First-principles data

Crystal	Space group	System	Functional	Remark	Result	measured
BaSrTi2O6	Fm-3m	-1% biaxial strain in the (111) plane	rigid-ion Morse (force field)	-	cell volume per atom 12.3 Å³/atom	-
SrHBr (strontium hydride bromide)	P4/nmm	lattice parameters set to SrHI values	PBE+D3(BJ)	-	lowest optical-branch frequency at the BZ center (negative for an imaginary mode) 61.09 cm^-1; relative permittivity ε_r (electronic contribution, averaged over directions) 3.522; n_∞ (orientational average) 1.877	-
SnSi4C7	P-6	-	PBE+D3(BJ)	doubtful: the gap is so narrow that the bands may be inverted	harmonic mean of the directional hole effective masses 0.113 m₀	-
Sn₄C₃Ge	P4̄m2	-	PET-OMAD-S (machine-learned potential)	-	ΔE_f 0.69 eV per atom	-
Rh₂NiCu₂Al₅	C2/m	+0.8% [010] uniaxial strain	RPBE	-	cell volume per atom 14.5 Å³/atom	-
TiSTe	P6̄m2	-	PBEsol	-	calculated E_g 0.00 eV	-
NaCuZnTe₂	P4̄m2	-	PBEsol	-	calculated E_g^dir 0.443 eV	-
BaPbHf₂O₆	Amm2	-	PBE	-	calculated E_g^dir 3.929 eV	-
ZnSiN2	P3m1	-	PBEsol	doubtful	relative permittivity ε_r (electronic contribution, averaged over directions) 5.953	-
ferroelectric LiNbO3	R3c	-	GW (G0W0 from PBE)	-	calculated E_g 5.02 eV	band gap 4.19 eV (ultraviolet reflectivity)
LuTaO₄ (lutetium tantalate)	P2₁/c	-	r2SCAN+rVV10	doubtful: it includes the strain energy of another functional's geometry	ΔE_f -3.58 eV per atom	-
RuPtCu₂Al₈	C222	-0.75% biaxial strain parallel to (001)	PET-MAD-S 1.6 (machine-learned potential)	-	elastic strain energy 0.965 meV per atom; mean biaxial stress (tension positive) -1.378 GPa	-
ZrTa₂C₃	C2/c	-	PET-MAD-S 1.6 (machine-learned potential)	-	ΔE_f -0.85 eV per atom	-
Rb2V2O3F2	C2/m	-	PBE+U	-	cell volume per atom 20.2 Å³/atom	-
VTaCSi	R3m	-	PBE	-	DOS within ~0.2 eV of E_F 0.898 states/eV per atom; ⟨v_F⟩ 3.482 10⁵ m/s	-
ZnPbSe₂	R3̄m	-	PET-OMAD-S (machine-learned potential)	-	G_Hill 20.13 GPa; E_Hill 54.48 GPa; elastic modulus C11 80.70 GPa; elastic modulus C12 52.75 GPa; elastic modulus C13 46.89 GPa; elastic modulus C33 104.1 GPa	-
delafossite PtCoO₂	-	-	WC	doubtful	DOS within ~0.2 eV of E_F 0.154 states/eV per atom; ⟨v_F⟩ 6.765 10⁵ m/s	-
ordered Mg₀.₂₅Cd₀.₂₅Zn₀.₅Se	P3m1	-	SevenNet-l3i5 (machine-learned potential)	-	cell volume per atom 26.1 Å³/atom	-
TlAlTi₂S₆	Pmm2	-	PET-OMat-S (machine-learned potential)	doubtful: it relaxed to a cell whose proportions differ from the given one's by over 8%	cell volume per atom 27.2 Å³/atom	-
cubic Laves phase TiCo₂	-	+3% [001] uniaxial strain	PBE	-	calculated E_g 0.00 eV	-
3R graphite (carbon)	-	-	LDA	doubtful: the pseudopotential, basis or grid may have caused an error	cell volume per atom 8.4 Å³/atom	volume 8.74 Å³/atom (diffraction)
HfTi3O8	P-4m2	+1% biaxial strain in the (100) plane	PBEsol	-	elastic strain energy 2.042 meV per atom; mean biaxial stress (tension positive) 2.956 GPa	-
GaAlBN₃	P3m1	at p = 2.5 GPa	PBE	-	CBM effective mass 0.41 m₀	-
PbHg2Zn2S5	Imm2	-	MACE-MPA-0 (machine-learned potential)	-	K_0 44 GPa	-
Mg₂Cd₃Co₃O₈	Pm	-	PBE+U	not the ground state	magnetic moment 0.56 Bohr magnetons per atom	-
YInSc₂O₆	R32	-	PBEsol	-	density ρ 5.266 g/cc; nearest-neighbor distance averaged over all atoms 2.071 Å; length of lattice vector a 5.567 Å; c-axis length 13.73 Å; ⟨d⟩ from the Sc site to its 6 NNs 2.086 Å	-
Hf₂Zr₂C₃N	R3̄m	-	MS2	doubtful: it includes the strain energy of another functional's geometry	ΔE_f -1.22 eV per atom	-
NiAs-type PtSb	-	-	r²SCAN	-	density ρ 12.59 g/cc; nearest-neighbor distance averaged over all atoms 2.770 Å; length of lattice vector a 4.182 Å; c-axis length 5.518 Å; ⟨d⟩ from the Sb site to its 6 NNs 2.781 Å	a = 4.13, c = 5.482 Å (NiAs type)
K₆NCl₃	Fm3̄m	-	PET-MAD-S 1.6 (machine-learned potential)	-	lowest optical-branch frequency at the BZ center (negative for an imaginary mode) -78.87 cm^-1	-
ZrN (zirconium nitride)	F4̄3m	-	SevenNet-0 (machine-learned potential)	without LO-TO splitting	ω_max(Γ) 278 cm^-1	-
1T-tantalum disulfide	-	-	PBE+D3(BJ)	-	DOS within ~0.2 eV of E_F 0.462 states/eV per atom; ⟨v_F⟩ 5.633 10⁵ m/s; energy relative to the 2H phase 18.32 meV per atom	-
ordered MoS₀.₇₅Se₁.₂₅	P3m1	P3m1 ordered phase, 25% dissimilar pairs	LDA	doubtful: it includes the strain energy of another functional's geometry	ΔE_f -0.85 eV per atom	-